Compound	Symmetry	System	Method	Remark	Result	experimental value
ZnSiN2	P3m1	-	GW (G0W0@PBE)	-	theoretical band gap 1.78 eV	-
Au4Ge3Si3	P-6m2	-	DFT (PBE)	doubtful	unit-cell edge length c 12.51 Å	-
SnRuSr₂O₆	I4/m	uniaxial [001] strain of -0.5%	DFT (PBEsol)	-	net magnetization 0.20 μB per atom	-
Ga4Al2P3As3	Cm	-	PET-OMat-S (machine-learned potential)	-	Debye temperature derived from elastic moduli 382.9 K	-
Ga₅AlSe₆	-	isolated sheet, both in-plane lattice constants changed by -1.5%	DFT (PBE)	doubtful	electron affinity χ 3.57 eV	-
MoWS₂Se₂	Pm	-	GFN1-xTB (tight binding)	-	theoretical direct gap Eg,dir 1.619 eV	MoWS2Se2 (alloy, P63/mmc): optical gap = 1.74 eV (nanostructure, UV-Vis absorbance)
Al₄TeSe₂S	P3m1	-	PBE+D3(BJ)	-	minimum optical phonon frequency ω_min at the Γ point (imaginary modes negative) 21.78 1/cm	-
monoclinic HfO2	P21/c	-	GW (G0W0@PBE)	-	theoretical band gap 5.64 eV	band gap = 5.8 eV (monoclinic)
NaK₅Te₃	P-62m	-	r2SCAN meta-GGA	-	electron effective mass m* 0.28 m₀	-
V₄C	Pm-3m	-	DFT (PBE)	-	unit-cell parameter a 3.969 Å; calculated density 5.730 g/cc; mean distance to the closest neighbouring atom 2.149 Å	-
tetragonal BTO	-	+1.5% biaxial strain parallel to (001)	HSE06 hybrid DFT	-	theoretical direct gap Eg,dir 3.477 eV	unstrained BaTiO3 (tetragonal, P4mm): smallest direct gap = 3.05 eV (single crystal, 298 K, from k^2 extrapolation, optical absorption edge)
NiCo₃Fe₄	I4/mmm	-1.2% biaxial strain parallel to (100)	DFT (PBE)	-	unit-cell edge length c 11.20 Å; calculated density 8.384 g/cc; mean distance to the closest neighbouring atom 2.432 Å; shortest Co–neighbor distance in the first coordination shell 2.426 Å; longest Co bond length in the first coordination shell 2.475 Å; lattice strain Δd/d0 of the (100) planes 0.887 %	-
RbBr (rubidium bromide)	P6₃/mmc	-	DFT (PBEsol)	-	total (electronic + ionic) dielectric constant 4.0	RbBr (Fm-3m): static permittivity = 4.83 (300 K)
GeSiO4	Cmmm	+1.5% uniaxial strain along [100]	DFT (PBE)	-	total (electronic + ionic) dielectric constant 14.1	-
SnSi₄C₂Ge₃	Cm	+2% biaxial strain parallel to (001)	DFT (PBEsol)	-	average volume per atom 17.9 Å3/atom	-
SnSi₃	P3m1	-	HSE06 hybrid DFT	-	theoretical direct gap Eg,dir 0.695 eV	-